| formula | symmetry | case | theory | remark | calculated bandgap [eV] | measured |
|---|---|---|---|---|---|---|
| hexagonal diamond tin | - | (0001) surface plane, 15.1 Å layer with hydrogen surface passivation | PBE | doubtful: the gap is so narrow that the bands may be crossed or inverted | 0.02 | bulk Sn (α, Fd-3m): band gap = 0.0 eV (0 K) |
| SnGeSi4 | Imm2 | - | HSE06@PBE | - | 0.91 | - |
| MgAl | Fd-3m | (001) surface plane, 4.2 Å thick film | AM05 | - | 0.00 | bulk MgAl (phase not stated): band gap = 0 eV (metallic, no gap) |
| NaCl (sodium chloride) | - | (110) surface plane, 7.9 Å thick film | WC | - | 4.35 | bulk NaCl (Fm-3m): band gap = 8.5 eV |